1. AtCl3 (space group Cmc21), +1.8% shear, axes [100] and [001]: SG4 calculated band gap 1.26 eV
2. PdNiTe4 (space group P2/m): OFR2 (remark: doubtful: it includes the strain energy of another functional's geometry) formation energy -0.31 eV/atom
3. L12 Ni3Mn (space group Pm-3m): HSE06 density of states within about 0.2 eV of the Fermi level 0.270 states/eV per atom, spin polarisation near the Fermi level -41.36 %, largest spin moment on one atom 3.949 μB [expt.: ordered moment = 3.18 μB (Cu3Au type, ordered, for Mn, 298 K, neutron diffraction)]
4. CoAu2CuSn2 (space group Immm): r2SCAN (remark: not the ground state) magnetic moment 0.26 μB/atom
5. AlInP2 (space group Cm): PET-OMAD-S (machine-learned potential) volume 22.8 Å³/atom
6. CoPt3 (space group Pm-3m), +1.5% biaxial strain in the (001) plane: PET-OMat-S (machine-learned potential) lowest optical phonon at the zone centre (negative if imaginary) 96.00 cm⁻¹
7. AlRhPdZn (space group Imm2): AM05 density of states within about 0.4 eV of the Fermi level 0.377 states/eV per atom
8. MgCdZn2Se2S2 (space group C2), -0.75% biaxial strain in the (001) plane: LDA energy relative to the unstrained cell 0.669 meV/atom, mean in-plane stress, positive in tension -0.630 GPa
9. MgK2ZnH2F4 (space group I4/mmm): RPA@r2SCAN (remark: doubtful: the cell and its end members may not have kept one structure) energy of mixing from MgK2ZnF6 and MgK2ZnH6 in the Fm-3m structure -31.49 meV/atom
10. Li2TlPO4 (space group I-42m): LDA (remark: doubtful) hole mass (harmonic mean over directions) 0.874 m_e
11. CaAgAs (space group F-43m): HSE06 (remark: doubtful: the gap is so narrow that the bands may be crossed or inverted) calculated smallest direct gap 0.103 eV
12. TiHfSSe3 (space group P3m1), at 1.5 GPa: PBEsol density of states within about 0.2 eV of the Fermi level 0.182 states/eV per atom
13. SrPdCu2 (space group R-3m): r2SCAN+SOC (remark: doubtful) density of states within about 0.2 eV of the Fermi level 0.366 states/eV per atom
14. Al2B2NAs3 (space group Cm): MACE-MPA-0 (machine-learned potential) volume 16.7 Å³/atom
15. Cd3Zn2Se2Te3 (space group R3m): HLE16 electron effective mass 0.17 m_e
16. MgSc2Pd3 (space group P4/mmm): PET-OMat-S (machine-learned potential) (remark: without LO-TO splitting) highest zone-center phonon 265 cm-1
17. HgPt3Al8 (space group Pm-3m): rev-vdW-DF2 (remark: doubtful) density of states within about 0.4 eV of the Fermi level 0.399 states/eV per atom
18. Li2BeSnS4 (space group I-4), on the lattice of Li2BeSnSe4: HSE12s calculated band gap 3.44 eV
19. Sr4Ag (space group Pm-3m): LDA (remark: doubtful) density of states within about 0.2 eV of the Fermi level 0.810 states/eV per atom
20. BaSrMo2O8 (space group Pm), +1.6% (100) biaxial strain, out-of-plane dimension fixed: HSE06 calculated smallest direct gap 5.689 eV, energy relative to the unstrained cell 2.537 meV/atom, mean in-plane stress, positive in tension 1.476 GPa [expt.: BaSrMo2O8 (alloy, I41/a): band gap = 4.71 eV (nanostructure, UV-visible absorption)]
21. AgHfZn4 (space group P6/mmm), on the lattice of MgHfZn4: PBEsol calculated band gap 0.00 eV
22. HfCu3S4 (space group P-43m), constrained to the HfAg3S4 lattice: PET-OMat-S (machine-learned potential) lowest optical phonon at the zone centre (negative if imaginary) -88.02 cm⁻¹
23. AuSnBi (space group F-43m): PET-OMAD-S (machine-learned potential) volume 26.8 Å³/atom
24. AgAu2Al (space group P63/mmc): PET-OMat-S (machine-learned potential) bulk modulus 104 GPa